How well do first-principles methods describe K3Sb4O10(BO3) (P-1)?

Volume: experiment: 14.25 Å³/atom (diffraction) | calculated: DFT (r2SCAN) 14.35 Å³/atom